Simulation summary

At the r2SCAN+D3(BJ) level, Ti2Sn3S5Se5 (Cm, monoclinic) shows a volume of 23 Å³/atom.
According to DFT (r2SCAN), the Cr-Fe-Ir compound CrFeIr2 (Pmmm, orthorhombic) (remark: doubtful: it relaxed to a cell whose proportions differ from the given one's by over 8%) has a volume of 14 Å³/atom.
According to r2SCAN+D3(BJ), Nb2GeSe2 (R-3m, rhombohedral) (under uniaxial strain of -3.6% in the [1-100] direction) has a volume of 20 Å³/atom.
According to DFT-PBEsol, Pd3Pt2Ni3 (R3m) (spins ferromagnetic) has a volume of 13 Å³/atom.
At the PET-OMAD-S (machine-learned potential) level, Hf3TaAl2C2 (hafnium tantalum aluminum carbide) (P3m1, trigonal) shows a volume of 16 Å³/atom.
According to r2SCAN+rVV10, PtSnSe3 (platinum tin selenide) (C2/m, monoclinic) has a volume of 27 Å³/atom.
When ZrGa3 (I4/mmm) is measured, the volume is 17.21 Å³/atom (diffraction). At the DFT-PBEsol level, the Zr-Ga compound ZrGa3 (I4/mmm, tetragonal) shows a volume of 17 Å³/atom.
According to hybrid DFT (HSE06), Ag3TlTiS4 (silver thallium titanium sulfide) (P-43m, cubic) has a volume of 26 Å³/atom.